## CdZnSe2 (Cm), (010) slab, t_film = 6.2 Å
HSE results
calculated band gap: 2.9 eV
measured: bulk CdZnSe2 (alloy, F-43m): band gap = 2.1 eV (experimental value quoted from Adachi's 2009 compilation)

## V2MoWO8 (P1)
r²SCAN results
calculated band gap: 0.0 eV